Calculated properties

Crystal, Space group, System, Theory, Cell volume per atom [Å3/atom], measured
Cs2BrCl, P4/mmm, -, GGA-PBE, 40, -
Cs4CdPb3Br12, Im-3m, -, LAK, 41, -
gray tin (elemental tin), -, -, GGA-PBEsol, 35, volume 34.19 Å³/atom (diffraction)
SrAl2TiO6, No. 123, -, CHGNet 0.3.0 (machine-learned potential), 10, -
2H-molybdenum(IV) sulfide, -, at 0.5 GPa, rev-vdW-DF2, 18, MoS2 (P63/mmc) at ambient pressure: volume 17.73 Å³/atom (diffraction)
GaB7N4P4, Pmm2, at 3 GPa, PBE+D3(BJ), 11, -
AlB3N4, Amm2, at 1 GPa, rVV10, 10, -
Sr2SnZrO6, No. 25, at 8 GPa, GGA-PBEsol, 13, -
Mg3N2O8, P21/c, -1% uniaxial strain along [001], PET-OMAD-S (machine-learned potential), 10, -
InGaAlAs3, Pmn21, -, PET-OMAD-S (machine-learned potential), 25, -
GaAlWO6, No. 113, -1% biaxial strain in the (001) plane, SevenNet-0+D3(BJ) (machine-learned potential), 10, -
ordered Ga0.5In0.5Sb, No. 12, -, r²SCAN, 25, -